DFT-PBEsol predicts that La3Sc2P5 (No. 12) (at 6 GPa) has a theoretical band gap of 0.00 eV.
HSE06@PBE gives Mg3SeTe2 (No. 44) (+0.75% biaxial strain in the (010) plane) a theoretical band gap of 2.90 eV.
rVV10 gives Ge2As2Te5 (No. 164) (P-3m1 order with 43% unlike pairs) a theoretical band gap of 0.00 eV.
Experimentally, MgZnO2 (alloy, P63mc) has a band gap of 4.5 eV (film). HSE06@PBE gives MgZnO2 (No. 156) a theoretical band gap of 3.40 eV.
MS2 gives ScInN2 (No. 123) (at 6 GPa) a theoretical band gap of 0.67 eV.
AM05 predicts that NaBiSeTe (P3m1) has a theoretical band gap of 0.94 eV.
Experiment gives SiO2 (phase not stated) a band gap of 8.95 eV. DFT-PBEsol predicts that SiO2 (No. 56) has a theoretical band gap of 5.50 eV.
GW (G0W0 from PBE) gives tetragonal PbTiO3 (P4mm) (-0.75% uniaxial strain along [110]) a theoretical band gap of 3.80 eV.
MS2 predicts that TaNb3Bi4 (No. 25) (at 3 GPa) has a theoretical band gap of 0.00 eV.
DFT-PBEsol predicts that ReSTe (No. 216) (remark: doubtful: the gap is so narrow that the bands may be crossed or inverted) has a theoretical band gap of 0.04 eV.
DFT-PBE predicts that PtNiGeSi (No. 6) (+1.5% biaxial strain in the (001) plane) has a theoretical band gap of 0.00 eV.
DFT-HSE06 gives BiSbTe3 (No. 8) a theoretical band gap of 0.33 eV.
DFT-PBEsol predicts that In3Al2As2Sb3 (No. 44) (-2% uniaxial strain along [001]) has a theoretical band gap of 0.00 eV.
DFT-r2SCAN gives CdZnTe2 (Pmn21) (+2% biaxial strain in the (001) plane, other dimensions held) a theoretical band gap of 1.25 eV.
DFT-r2SCAN gives SrGa2 (No. 191) (+1.6% uniaxial strain along [1-100], other dimensions held) a theoretical band gap of 0.00 eV.
Measurements on InS (orthorhombic, Pnnm) find a band gap of 2.07 eV (4.2 K). HSE03 predicts that InS (No. 194) has a theoretical band gap of 0.00 eV.
GW (G0W0 from PBEsol) predicts that WMoO4 (No. 187) (+1% uniaxial strain along [1-100], other dimensions held) has a theoretical band gap of 1.14 eV.
rSCAN predicts that a sheet of WTe2 has a theoretical band gap of 1.12 eV.
DFT-PBEsol predicts that a 2D form of Mo4S6TeSe (+1.5% biaxial strain in its plane) has a theoretical band gap of 1.39 eV.
When Sb4S3Se3 (alloy, Pnma) is measured, the band gap is 1.33 eV (nanostructure, optical absorption). PBE+D3(BJ) predicts that Sb4S3Se3 (No. 11) (-0.5% biaxial strain in the (001) plane) has a theoretical band gap of 0.78 eV.
In the lab, GaAlO3 (alloy, R-3c) shows a band gap of 6.45 eV (film, XPS energy-loss onset). GW (G0W0 from PBE) gives GaAlO3 (R32) a theoretical band gap of 6.33 eV.
Experimentally, unstrained Cs2LiYCl6 (Fm-3m) has a band gap of 7.5 eV (estimate from optical spectroscopy). DFT-HSE06 gives CLYC (Cs2LiYCl6) (+1% uniaxial strain along [110]) a theoretical band gap of 6.37 eV.
r²SCAN+D3(BJ) predicts that Cd3Bi2S2Cl8 (C2/m) has a theoretical band gap of 3.05 eV.
Experiment gives unstrained CdMnTe2 (alloy, F-43m) a band gap of 2.2 eV (293 K, optical absorption edge). DFT-PBEsol gives CdMnTe2 (No. 65) (-2% biaxial strain in the (100) plane) a theoretical band gap of 0.00 eV.